DFT results

[PBE] PbZnSe₂ [P3m1], under an applied pressure of 2 GPa: volume = 29.2 Å³ per atom
[PBEsol] ZrTiO₄ [P2₁/m]: volume = 10.7 Å³ per atom
[WC] TlBiTe2 [R-3m] (remark: doubtful: the gap is so narrow that the bands may be crossed or inverted): computed smallest direct gap = 0.147 eV
[SevenNet-0 (machine-learned potential)] Zr₃SiO₈ [Pmmm]: volume = 10.5 Å³ per atom
[EAM (force field)] Fe₂Pt₃Ni₃ [Pmmm]: volume = 12.1 Å³ per atom
[PBE+D3(BJ)] Bi₂Sb₂S₃Te₃ [R3m], under biaxial strain of +2% in the (001) plane: energy relative to the unstrained cell = 5.707 meV/atom, mean in-plane stress, positive in tension = 1.597 GPa, hole mass (harmonic mean over directions) = 0.230 m_e
[GFN1-xTB (tight binding)] 14H-SiC [P3m1], +1.6% uniaxial strain along [1-100], other dimensions held: hole mass (harmonic mean over directions) = 0.886 m_e [lab value: SiC (6H, P63mc): hole mass = 1 m_e (p-type, Hall measurements)]
[PBE] YPbPS [P4/mmm]: volume = 24.7 Å³ per atom
[LDA] GaAlAs2 [Cm], +0.8% uniaxial strain along [100]: mean electron effective mass = 0.06 electron masses
[HSE06] AlN [F-43m], at the lattice parameters of GaN: computed smallest direct gap = 4.925 eV [lab value: AlN (F-43m): smallest direct gap = 5.93 eV (film, spectroscopic ellipsometry)]
[PBE] rock-salt LiBr [Fm-3m] (remark: without LO-TO splitting): highest zone-center phonon frequency = 142 cm⁻¹ [lab value: LiBr (Fm-3m): highest zone-centre phonon = 171 cm⁻¹ (film, 295 K, far-infrared transmission minimum)]
[PBE] InAlZnO4 [R3m], +2% biaxial strain in the (0001) plane, other dimensions held: computed smallest direct gap = 1.626 eV
[MACE-MPA-0 (machine-learned potential)] ZnZrO₂Se [P4/mmm] (remark: without LO-TO splitting): highest zone-center phonon frequency = 550 cm⁻¹
[PBE] ScGa3N4 [P-6m2], at 6 GPa: lattice constant a = 3.450 Å, lattice constant c = 8.952 Å, density = 5.583 g/cm³, mean distance to the nearest neighbour = 1.992 Å, shortest distance from N to its first shell of neighbours = 1.992 Å, longest distance from N to its first shell of neighbours = 2.288 Å
[PBE] trigonal Y₂O₂S (remark: doubtful): volume = 16.6 Å³ per atom
[PBEsol] Ga2AlBN4 [Cm]: volume = 9.7 Å³ per atom
[PBE] cubic VC: volume = 9.0 Å³ per atom [lab value: volume = 9.14 Å³/atom (diffraction)]
[PBE+D3(BJ)] MgS [P3m1], under biaxial strain of +2% in the (0001) plane: computed smallest direct gap = 3.099 eV
[r²SCAN] Ru₃Pt [Pm-3m]: bulk modulus = 323 GPa
[PBE] ZnIn₂S₄ [I-4]: formation energy = -0.63 eV per atom
[MACE-MPA-0 (machine-learned potential)] CaGa₆ [Pm-3m]: volume = 30.7 Å³ per atom
[vdW-DF2] layered LiCoO2 [R-3m], +1% biaxial strain in the (0001) plane: energy relative to the unstrained cell = 2.102 meV/atom, mean in-plane stress, positive in tension = 3.535 GPa
[PBE+U] La₃Co₅GeO₁₄ [P1]: largest spin moment on one atom = 3.000 μB
[GFN1-xTB (tight binding)] CaF2-type CoSi₂, (110) biaxial strain, ε_∥ = -2.25%, ε_⊥ = 0: lowest optical phonon at the zone centre (negative if imaginary) = 344.0 cm⁻¹